DFT results

Within r2SCAN, GaAlBaB2O7 (No. 146) (+2.4% uniaxial strain parallel to [11-20]) is found to have a theoretical band gap Eg of 4.94 eV.
SnSi5C6 (No. 21) was studied in RS-DDH, where its theoretical band gap Eg equals 2.25 eV.
Within r²SCAN+D3(BJ), intermetallic Hf2Au3Zn (No. 99) is found to have a theoretical band gap Eg of 0.00 eV.
LaTiTaO6 (P-31c) (+0.5% biaxial strain in the (0001) plane) was studied in r2SCAN, where its theoretical band gap Eg equals 3.98 eV.
Within RS-DDH, the sodium magnesium iridium hydride NaMgIrH6 (No. 216) is found to have a theoretical band gap Eg of 5.43 eV.
Within PBEsol, Cd7S4TeSe2 (No. 8) is found to have a theoretical band gap Eg of 0.30 eV.
N (No. 71) (under 1.5 GPa) was studied in PBE0, where its theoretical band gap Eg equals 9.64 eV. In the lab, N2 (Pa-3) shows an optical gap of 8.5 eV (film, 6 K, VUV absorption).
Within BEEF-vdW, GaSb3Se4Te2 (No. 160) (+0.8% isotropic strain within the (0001) plane) is found to have a theoretical band gap Eg of 0.20 eV.
2H-WSe2 (No. 194) ([11-20]–[0001] shear strain: +1.5%) was studied in HSE06+D3(BJ), where its theoretical band gap Eg equals 1.49 eV. In the lab, unstrained WSe2 (2H, P63/mmc) shows a band gap of 1.2 eV.
Ba2Bi2O2Te2S (C2/m) was studied in LDA, where its theoretical band gap Eg equals 1.17 eV.
rock-salt ZrS (Fm-3m) was studied in PBEsol, where its theoretical band gap Eg equals 0.00 eV. In the lab, ZrS (Fm-3m) shows a band gap of 0 eV (NaCl type, a metal, no gap).
ordered Cd0.25Zn0.75Se0.75Te0.25 (No. 160) was studied in evGW0@r²SCAN, where its theoretical band gap Eg equals 1.83 eV.
intermetallic NbPd4 (No. 87) (-1% isotropic strain within the (001) plane) was studied in HSE06, where its theoretical band gap Eg equals 0.00 eV.
Ca2ZrSnN4 (P2/m) was studied in GLLB-SC, where its theoretical band gap Eg equals 2.78 eV.
HfSiO4 (I41/amd) (-2% uniaxial strain along [110]) was studied in PBEsol, where its theoretical band gap Eg equals 5.33 eV. As measured, unstrained HfSiO4 (amorphous) has a band gap of 6.0 eV.
Ca2LiPSe (No. 123) (-4.5% isotropic strain within the (001) plane) was studied in HSE06, where its theoretical band gap Eg equals 2.08 eV.
Within LDA, TiCo2Al2 (I4/mmm) is found to have a theoretical band gap Eg of 0.00 eV.
Within LAK, intermetallic Co2MnAl (No. 123) is found to have a theoretical band gap Eg of 0.00 eV.
K3Sc3TeSe5 (Cm) was studied in r2SCAN, where its theoretical band gap Eg equals 1.61 eV.
ordered In0.2Ga0.8As0.4Sb0.6 (No. 44) (+2% isotropic strain within the (001) plane) was studied in r²SCAN+SOC, where its theoretical band gap Eg equals 0.00 eV.
Within SCAN, ZnInTlSiTe4 (No. 23) is found to have a theoretical band gap Eg of 0.38 eV.
Ti3Ir2ZnGa2Al (Amm2) was studied in HSE06, where its theoretical band gap Eg equals 0.00 eV.
LiC2O2 (C2/m) was studied in PBEsol+D3(BJ), where its theoretical band gap Eg equals 2.10 eV.
intermetallic ScPt2In (No. 225) was studied in AM05+SOC, where its theoretical band gap Eg equals 0.00 eV.
Within PBEsol, intermetallic Pt10InSn (No. 12) is found to have a theoretical band gap Eg of 0.00 eV.
Within HSE06, half-Heusler IrZrSb is found to have a theoretical band gap Eg of 2.13 eV. When it is measured, the optical gap is 1.9 eV (diffuse reflectance).
the gallium antimonide GaSb (No. 36) was studied in optPBE-vdW, where its theoretical band gap Eg equals 0.00 eV. As measured, GaSb (zincblende, F-43m) has a band gap of 0.81 eV (4 K).
Within HSE12s, Rb2LiOCl (P4/mmm) is found to have a theoretical band gap Eg of 3.47 eV.
Within r²SCAN+SOC, the zirconium niobium vanadium nitride ZrNbVN3 (No. 8) (lattice fixed to that of TaNbVN3) is found to have a theoretical band gap Eg of 0.00 eV.
ordered Mg0.75Hg0.25Se (No. 215) (+0.8% isotropic strain within the (111) plane) was studied in PBEsol+D3, where its theoretical band gap Eg equals 1.27 eV.
Within LDA, In6P2As3Sb (Pmm2) is found to have a theoretical band gap Eg of 0.00 eV.
In2GaP3 (I-4m2) was studied in HSE06, where its theoretical band gap Eg equals 1.63 eV.